When Hg₂SeTe (R3m, rhombohedral) is calculated with PBE+D3(BJ) (remark: without LO-TO splitting), the highest zone-center phonon frequency is 159 cm⁻¹.
When rock-salt CsBr (under 2 GPa) is calculated with PBEsol (remark: without LO-TO splitting), the highest zone-center phonon frequency is 95 cm⁻¹. In experiments on CsBr (Pm-3m) at ambient pressure, the highest zone-centre phonon is 76.39 cm⁻¹ (measured phonon dispersion).
When Zn2SeS (P-4m2) (-1% biaxial strain in the (001) plane) is calculated with CHGNet 0.3.0 (machine-learned potential) (remark: without LO-TO splitting), the highest zone-center phonon frequency is 255 cm⁻¹.
We ran PBEsol on AlGaPSb (Pm) (remark: without LO-TO splitting) and found that its highest zone-center phonon frequency is 420 cm⁻¹.
We ran PET-MAD-S 1.6 (machine-learned potential) on CaCdPF (P4/nmm, tetragonal) (remark: without LO-TO splitting) and found that its highest zone-center phonon frequency is 338 cm⁻¹.
We ran PBEsol on cubic perovskite CsCdF3 (Pm-3m) (-2% biaxial strain in the (001) plane) (remark: without LO-TO splitting) and found that its highest zone-center phonon frequency is 438 cm⁻¹.
We ran PET-OMat-S (machine-learned potential) on PbCu2S2 (I4/mmm) (remark: without LO-TO splitting) and found that its highest zone-center phonon frequency is 263 cm⁻¹.
When In5P2As2Sb (Imm2) is calculated with PBEsol (remark: without LO-TO splitting), the highest zone-center phonon frequency is 300 cm⁻¹.
When CdZn₃O₄ (P3m1, trigonal) (ε_[0001] = +1.5%, uniaxial) is calculated with PET-OMAD-S+D3(BJ) (machine-learned potential) (remark: without LO-TO splitting), the highest zone-center phonon frequency is 583 cm⁻¹.
We ran SevenNet-0 (machine-learned potential) on GeBiSbTe₄ (I4̄m2, tetragonal) (remark: without LO-TO splitting) and found that its highest zone-center phonon frequency is 103 cm⁻¹.
When HfSnS₄ (P3̄m1, trigonal) (ε_biax = +2.4% in the (0001) plane) is calculated with PBE+D3(BJ) (remark: without LO-TO splitting), the highest zone-center phonon frequency is 337 cm⁻¹.
When Sr₂HfNbO₆ (I4/m, tetragonal) is calculated with SevenNet-0 (machine-learned potential) (remark: without LO-TO splitting), the highest zone-center phonon frequency is 700 cm⁻¹.
We ran MACE-MPA-0 (machine-learned potential) on BeHgZn₂Te₄ (Pm, monoclinic) (remark: without LO-TO splitting) and found that its highest zone-center phonon frequency is 423 cm⁻¹.
When beta-tin Si (I41/amd) (-2.4% uniaxial strain along [110]) is calculated with GFN1-xTB (tight binding) (remark: without LO-TO splitting), the highest zone-center phonon frequency is 319 cm⁻¹. Experiment gives unstrained Si (diamond, Fd-3m) a highest zone-centre phonon of 519.5 cm⁻¹ (Raman).
When α-quartz SiO₂ (P3₂21, trigonal) (+1.6% (0001) biaxial strain, out-of-plane dimension fixed) is calculated with PBE (remark: without LO-TO splitting), the highest zone-center phonon frequency is 1143 cm⁻¹. In the lab, unstrained SiO2 (P3221) shows a highest zone-centre phonon of 1157 cm⁻¹ (1.5 K, infrared reflectivity fit).
When NaMgP (P63mc) is calculated with PET-MAD-S 1.6 (machine-learned potential) (remark: without LO-TO splitting), the highest zone-center phonon frequency is 366 cm⁻¹.
We ran GFN1-xTB (tight binding) on NiSi2 (Fm-3m) (remark: without LO-TO splitting) and found that its highest zone-center phonon frequency is 185 cm⁻¹.
We ran PET-OMat-S (machine-learned potential) on ScInS₂Te (Imm2, orthorhombic) (remark: without LO-TO splitting) and found that its highest zone-center phonon frequency is 354 cm⁻¹.
When GaAs (P6₃mc, hexagonal) (fixed InAs cell) is calculated with r2SCAN+D3(BJ)-ATM (remark: without LO-TO splitting), the highest zone-center phonon frequency is 202 cm⁻¹. Experiment gives unstrained GaAs (F-43m) a highest zone-centre phonon of 268.2 cm⁻¹ (far-infrared ellipsometry).
We ran r2SCAN+rVV10 on HfZrS₂Se₂ (P3̄m1, trigonal) (remark: without LO-TO splitting) and found that its highest zone-center phonon frequency is 333 cm⁻¹.
When Cd3S2Te (P3m1) (-3% biaxial strain in the (0001) plane, other dimensions held) is calculated with PBE (remark: without LO-TO splitting), the highest zone-center phonon frequency is 293 cm⁻¹.
We ran MACE-MPA-0 (machine-learned potential) on ZrOSe (F4̄3m, cubic) (remark: without LO-TO splitting) and found that its highest zone-center phonon frequency is 255 cm⁻¹.
When ZrPtSi (Pnma, orthorhombic) (ε_biax = +3% in the (001) plane) is calculated with MACE-MPA-0 (machine-learned potential) (remark: without LO-TO splitting), the highest zone-center phonon frequency is 317 cm⁻¹.
We ran PBEsol on β-brass (CuZn) (Pm-3m) (remark: without LO-TO splitting) and found that its highest zone-center phonon frequency is 210 cm⁻¹.
We ran PET-OMat-S (machine-learned potential) on NbIrAl2 (I-4m2) (remark: without LO-TO splitting) and found that its highest zone-center phonon frequency is 343 cm⁻¹.
When ScLuF6 (P2/m) is calculated with PBE (remark: without LO-TO splitting), the highest zone-center phonon frequency is 492 cm⁻¹.
When delta-NbN is calculated with PBE (remark: without LO-TO splitting), the highest zone-center phonon frequency is 375 cm⁻¹.
We ran PET-MAD-S 1.6 (machine-learned potential) on VSiC₂ (R3m, rhombohedral) (remark: without LO-TO splitting) and found that its highest zone-center phonon frequency is 772 cm⁻¹.
When rock-salt TaC is calculated with PBE (remark: without LO-TO splitting), the highest zone-center phonon frequency is 538 cm⁻¹.
When AuZnAl (F4̄3m, cubic) is calculated with MACE-MPA-0 (machine-learned potential) (remark: without LO-TO splitting), the highest zone-center phonon frequency is 218 cm⁻¹.
When GaAl6P7 (R3m) is calculated with GFN1-xTB (tight binding) (remark: without LO-TO splitting), the highest zone-center phonon frequency is 421 cm⁻¹.
We ran PBE on VWCO (P3m1) (remark: without LO-TO splitting) and found that its highest zone-center phonon frequency is 797 cm⁻¹.